Computed values

Within r2SCAN+U, TaWO₅ in P-1, No. 2 is found to have a formation energy of -2.6 eV/atom.
Within r2SCAN meta-GGA, Sc₃Ge₇ in Cmmm, No. 65 is found to have a formation energy of -0.5 eV/atom.
As₂TeSe₂ in C2/m, No. 12 was studied in r2SCAN+rVV10, where its formation energy equals -0.1 eV/atom.
AgHg2AlTe4 in I-4 was studied in r2SCAN+rVV10, where its formation energy equals -0.3 eV/atom.
BiZn₂VO₆ in Pnma, No. 62 was studied in r2SCAN meta-GGA, where its formation energy equals -1.9 eV/atom.
In experiments on Sr3(PO4)2 (R-3m), the formation enthalpy is -4129 kJ/mol (298 K). alpha-Sr₃(PO₄)₂ in R-3m, No. 166 was studied in r2SCAN meta-GGA, where its formation energy equals -3.2 eV/atom.
InSbTe in Pnma was studied in r2SCAN+rVV10, where its formation energy equals -0.3 eV/atom.
As measured, NaTaO3 (Pnma) has a formation enthalpy of -1378 kJ/mol (orthorhombic perovskite, powder, 298 K, oxide melt solution calorimetry with thermochemical cycle). orthorhombic NaTaO₃ in Pnma, No. 62 was studied in HSE06 hybrid DFT, where its formation energy equals -2.7 eV/atom.